Computed values

Q: What does DFT-PBEsol give for In10SbP3As6 (space group P1)?
A: The calculated band gap is 0.00 eV.

Q: What does DFT-PBE give for Mg2BeCd2Te5 (space group R3m)?
A: The calculated band gap is 1.34 eV.

Q: What does PBE+U give for a two-dimensional structure of CdMnCl4?
A: The calculated band gap is 3.37 eV.

Task: estimate the DFT-PBE result for the (100) Sn6Ge3PbSi2 surface (space group C2) (6.6 Å film).
Answer: calculated band gap 0.00 eV

Q: What does DFT-PBEsol give for a film with its surfaces parallel to the (110) planes of BeFeNiSi (about 8 Å thick, with Ga for the outermost Be)?
A: The calculated band gap is 0.00 eV.

Task: estimate the GW (G0W0 from PBE) result for Li2TaNbO6 (space group R3).
Answer: calculated band gap 5.04 eV

Task: estimate the DFT-HSE06 result for the (11-20) PbSnSSe surface (space group R3m) (6.3 Å film).
Answer: calculated band gap 0.62 eV

Q: What does HSE06@PBE give for Ga2AsCl (space group Pmn2_1)?
A: The calculated band gap is 1.47 eV.

Q: What does DFT-PBE give for ordered Ga0.75Al0.25As (space group P3m1)?
A: The calculated band gap is 0.41 eV.
Experimentally, Ga0.75Al0.25As (alloy, F-43m) has a band gap of 1.81 eV (film, 300 K, direct, reflectivity).

Task: estimate the DFT-PBEsol result for the (010) WSiGe surface (space group Pmmn) (8.0 Å film).
Answer: calculated band gap 0.00 eV

Task: estimate the DFT-PBE result for a sheet of W2MoS3Se3.
Answer: calculated band gap 1.60 eV

Q: What does HSE06@PBE give for ordered In0.5Ga0.5Se (space group Cm)?
A: The calculated band gap is 1.50 eV.

Task: estimate the PBE+D3(BJ) result for Ga2TeSe (space group P-6m2).
Answer: calculated band gap 0.17 eV
In experiments on GaTe0.5Se0.5 (alloy, monoclinic, C2/m), the band gap is 1.8 eV (nanostructure, photoluminescence).

Task: estimate the DFT-HSE06 result for YScInN3 (space group Imm2).
Answer: calculated band gap 2.27 eV

Q: What does RPBE+D3 give for monoclinic gallia?
A: The calculated band gap is 2.65 eV.
Experiment gives it a band gap of 4.8 eV (approximate).

Q: What does DFT-PBEsol give for Li4Ga4SiGe3 (space group P-43m)?
A: The calculated band gap is 0.00 eV.

Task: estimate the HSE06@PBE result for a two-dimensional structure of Bi3SbTe6 (space group Cm) (2 layers).
Answer: calculated band gap 0.78 eV

Task: estimate the DFT-PBEsol result for the (010) ordered HfSi0.5Sn0.5 surface (space group P2_1/m) (5.9 Å film).
Answer: calculated band gap 0.00 eV

Q: What does HSE06@PBE give for the (010) GeSiN2O surface (space group Cc) (8.4 Å film)?
A: The calculated band gap is 3.78 eV.

Task: estimate the PBE+D3 result for the (110) rock-salt barium monotelluride surface (space group Fm-3m) (12.5 Å film).
Answer: calculated band gap 1.13 eV

Task: estimate the HSE06@PBE result for the (110) surface of orthorhombic tridymite (SiO2) (space group C2221) (13.2 Å film).
Answer: calculated band gap 3.48 eV
In experiments on bulk SiO2 (α-quartz, P3121), the band gap is 8.9 eV.

Q: What does DFT (LDA) give for Hf3Zr5C2N6 (space group Pm)?
A: The calculated band gap is 0.00 eV.

Task: estimate the DFT (LDA) result for the (100) surface of YRh2Si2 (space group I4/mmm) (8.0 Å film).
Answer: calculated band gap 0.00 eV

Task: estimate the DFT-PBE result for ordered Zr0.5Ti0.5 (space group C2/m).
Answer: calculated band gap 0.00 eV

Task: estimate the HSE06@PBE result for Ge4SnSiN8 (space group Pm).
Answer: calculated band gap 3.33 eV

Q: What does PBE+D3(BJ) give for the (10-10) 2H-aluminum monophosphide surface (13.4 Å film)?
A: The calculated band gap is 1.74 eV.
Experiment gives bulk AlP (phase not stated) a band gap of 2.45 eV (approximate).

Task: estimate the revPBE result for a (111) film of Nb (about 10 Å thick, with W for the outermost Nb).
Answer: calculated band gap 0.00 eV

Task: estimate the DFT-PBE result for the (110) AgCoAl surface (space group I4mm) (8.2 Å film).
Answer: calculated band gap 0.00 eV

Q: What does DFT-PBEsol give for the (110) ordered Cs0.5Rb0.5Cl surface (space group P4/mmm) (6.7 Å film)?
A: The calculated band gap is 4.61 eV.

Task: estimate the DFT-PBEsol result for the (11-20) ordered Mg0.5Zn0.5Te surface (space group P3m1) (4.4 Å film).
Answer: calculated band gap 2.82 eV

Task: estimate the WC result for TiPdZn2 (space group P4/mmm).
Answer: calculated band gap 0.00 eV

Task: estimate the PBE+D3(BJ) result for a two-dimensional structure of WSSe (space group P-3m1) (1 layer).
Answer: calculated band gap 1.79 eV
Experiment gives WSSe (P3m1) an optical gap of 1.9 eV (film, 1 layer, 0 K, photoluminescence).